Computed values

formula; symmetry; case; method; result; experimental value
WMo₂AlN₄; P1; C_N defect (next to 1 Mo and 2 W), 1 in every 12 substituted; GGA-PBE; "lattice parameter a 3.102 Å; b-axis length 5.844 Å; unit cell dimension c 6.322 Å; mean distance between the dopant and its 3 nearest neighbours 2.076 Å; change in cell volume per atom -0.504 %"; -
SrAg₂; Imma; -; GGA-PBE; "lattice parameter a 4.864 Å; b-axis length 7.778 Å; unit cell dimension c 8.358 Å; mass density 6.372 g/cm³; avg. NN distance r_NN 3.005 Å; closest atom–atom distance 2.832 Å"; a = 4.817, b = 7.71, c = 8.263 Å (diffraction, on the paper's own axes)